compound; symmetry; system; functional; result; measured
antifluorite dimagnesium germanide; -; -; PET-OMAD-S (machine-learned potential); heat of formation -0.3 eV/atom; formation enthalpy -103 kJ/mol (least negative of the published measurements)
MgZn4S4Se; R3m; +1.5% biaxial strain in the (10-10) plane; PBEsol; electron band mass 0.16 mₑ; -
RbScHf2O6; Amm2; -; r2SCANh; calculated Eg 4.9 eV; -
Pb₄SSe₂Te; No. 12; -1% [010] uniaxial strain; PBEsol; volume 29 Å3/atom; -
AlCuCaLi; No. 216; in the LiCaAgAl lattice; WC; "electronic density of states near the Fermi level (within about 0.2 eV) 0.620 states/eV per atom; average Fermi velocity 4.223 10⁵ m/s"; -
TaTlLiP₃; No. 40; -; PBEsol; electronic density of states near the Fermi level (within about 0.4 eV) 0.302 states/eV per atom; -
LuTaO₄ (lutetium orthotantalate); No. 115; -; rSCAN; calculated Eg 2.5 eV; -
CoNiAl2; Pmmm; -; PBE; volume 12 Å3/atom; -